{"compound": "tetragonal VTa8", "space_group": "I4/mmm", "method": "PET-OMat-S (machine-learned potential)", "mean atomic volume [Å³/atom]": 17.8}
{"compound": "tetragonal ZnCu2W", "space_group": "P4/mmm", "method": "PBEsol", "electronic density of states near the Fermi level (within about 0.2 eV) [states/eV per atom]": 0.370, "VRH shear modulus G [GPa]": 77.93, "modulus of elasticity (Hill average) [GPa]": 205.3, "elastic stiffness c11 [GPa]": 309.5, "elastic stiffness c12 [GPa]": 127.9, "elastic stiffness c13 [GPa]": 154.2}
{"compound": "cubic palladium monosilicide", "space_group": "Pm-3m", "system": "external pressure of 3 GPa", "method": "r2SCAN", "VRH shear modulus G [GPa]": 27.45, "modulus of elasticity (Hill average) [GPa]": 78.34, "VRH Poisson's ratio": 0.427, "polycrystalline P-wave velocity [km/s]": 5.168, "transverse elastic wave velocity in the polycrystal [km/s]": 1.842, "Debye characteristic temperature from elastic data [K]": 259.8}
{"compound": "SrNiSe3", "space_group": "P63mc", "method": "LDA", "electronic density of states near the Fermi level (within about 0.2 eV) [states/eV per atom]": 0.760}
{"compound": "hexagonal cadmium telluride", "space_group": "P6_422", "method": "HSE06", "E_f [eV per atom]": -0.47, "expt.": "CdTe (F-43m): formation enthalpy -92 kJ/mol (298 K)"}
{"compound": "Y3TaO7", "space_group": "Cmcm", "method": "GW (G0W0@r²SCAN)", "theoretical band gap Eg [eV]": 5.55}
{"compound": "tetragonal VZr2Si2", "space_group": "P4/mbm", "method": "PBEsol", "mean atomic volume [Å³/atom]": 16.6}
{"compound": "rhombohedral Ga3Zn3Cd2", "space_group": "R32", "system": "(0001) in-plane biaxial strain of +3%, no out-of-plane cell relaxation", "method": "PBEsol", "energy relative to the unstrained structure [meV atom⁻¹]": 12.49, "average in-plane normal stress (+ tensile, − compressive) [GPa]": 3.475}
{"compound": "tetragonal AlKTe2", "space_group": "P4_2/m", "system": "(001) biaxial strain, ε = +1.5%", "method": "SOGGA", "theoretical band gap Eg [eV]": 1.84}
{"compound": "alpha-PbO2-type stannic oxide", "space_group": "Pbcn", "system": "[001] axis strained uniaxially by +1.2%", "method": "HSEsol", "theoretical min. direct gap [eV]": 3.009, "median optical excitation energy [eV]": 10.76, "expt.": "SnO2 (Pbcn): band gap 3.74 eV (film, optical transmission)"}
{"compound": "orthorhombic PbCaBa", "space_group": "Pnma", "method": "HSE06", "theoretical band gap Eg [eV]": 0.62}
{"compound": "Cu5Au5Sn2", "space_group": "P2", "method": "r2SCAN", "mean atomic volume [Å³/atom]": 15.8}
{"compound": "orthorhombic PtMn5", "space_group": "Cmmm", "system": "applied [001]–[100] shear of +1.12%", "method": "HSE06", "remark": "doubtful: the result may have an error that comes from the set-up or the analysis", "highest spin magnetic moment among all atomic sites [μB]": 3.990}
{"compound": "orthorhombic Sn2HgCdCu4Se4Te4", "space_group": "Amm2", "method": "PET-OMat-S (machine-learned potential)", "E_f [eV per atom]": -0.25}
{"compound": "tetragonal Fe2SmC2", "space_group": "I4/mmm", "method": "PET-OMat-S (machine-learned potential)", "E_f [eV per atom]": -0.27}
{"compound": "tetragonal GaCo3", "space_group": "I4/mmm", "method": "PBEsol", "mean atomic volume [Å³/atom]": 11.1}